DFT results

Cs3ZnCl5 (I4/mcm) by PBE => net magnetization 0.00 μ_B/atom
LaBiOSe2 (P4/nmm) by r2SCAN+rVV10 => calculated minimum direct energy gap 0.87 eV
hexagonal CaNaSb (#189) by r2SCAN => density 3.55 g cm⁻³, atomisation energy per atom 2.87 eV per atom
triclinic Mo₇Rb₂O₂₂ (#1) by r2SCAN => density 3.69 g cm⁻³, formation energy with respect to competing phases 37 meV/atom, atomisation energy per atom 5.44 eV per atom
triclinic BaZnSe₂O₆ (#2) by PBE => formation energy from the elements -1.47 eV per atom
orthorhombic In₂NiGd (#63) by r2SCAN => cell volume per atom 20.9 Å³ per atom
monoclinic TeOF₂ (#4) by DD-r2SCANH with spin-orbit coupling => calculated E_g 7.28 eV
orthorhombic LuLaSe₃ (#63) by r2SCAN => calculated minimum direct energy gap 1.30 eV
hexagonal Fe₂La₂I (#194) by PBE => cell volume per atom 26.1 Å³ per atom; vs measured: volume 26.19 Å³/atom (293 K, diffraction)
orthorhombic Ga₃Zr₄Lu (#63) by r2SCAN => highest magnetic moment on any atom 0.26 μ_B, magnetisation μ_0M 0.00 T, modulus of the electron spin polarization P(E_F) 0.0 %, lowest energy among non-FM spin configurations, referenced to FM -7 meV per magnetic atom
orthorhombic Tl₃Sm₄Si₂ (#65) by r2SCAN => cell volume per atom 25.8 Å³ per atom
orthorhombic CrSrBaF₆ (#47) by HSE06 => formation energy from the elements -3.46 eV per atom
cubic Ba₃Li (#221) by r2SCAN => formation energy from the elements 0.09 eV per atom
La2Co17 (R-3m) by r2SCAN => net magnetization 1.51 μ_B/atom
cubic AuRb (#225) by HSEsol => calculated E_g 2.59 eV
ThIrGe (Pnma), compare: mixture by RPBE against the same mixture => RPBE energy relative to the mixture of competing phases -14 meV/atom